Lattice constant a: theory against experiment

Cs2PdCl4 (P4/mmm)
- expt.: 7.53 Å (tetragonal, X-ray diffraction)
- expt.: 7.416 Å (diffraction)
- calculated, DFT-PBEsol: 7.38 Å
- calculated, DFT-PBE: 7.599 Å
- calculated, DFT-HSE06: 7.605 Å

H4FeNBr3 (P63)
- expt.: 7.398 Å (295 K, powder neutron diffraction)
- calculated, DFT-r2SCAN: 7.51 Å

H2O (I41/amd)
- expt.: 4.8 Å (ice VIII, 110 K)
- calculated, r2SCAN+D3(BJ): 4.613 Å

Li13Sn5 (P-3m1)
- expt.: 4.7 Å (diffraction)
- calculated, DFT-r2SCAN: 4.687 Å

B2 ErCd
- expt.: 3.685 Å (CsCl type, 298 K)
- calculated, DFT (LDA): 3.641 Å

EuAu5 (P6/mmm)
- expt.: 5.576 Å (diffraction)
- calculated, DFT-PBEsol: 5.524 Å

cubic double perovskite Sr2MnWO6
- expt.: 8.01 Å (cubic, (NH4)3FeF6 type)
- calculated, DFT-r2SCAN: 8.05 Å
- calculated, DFT-HSE06: 8.043 Å

Gd3FeGaS7 (P63)
- expt.: 9.693 Å (293 K, X-ray diffraction)
- calculated, PBE+U: 9.59 Å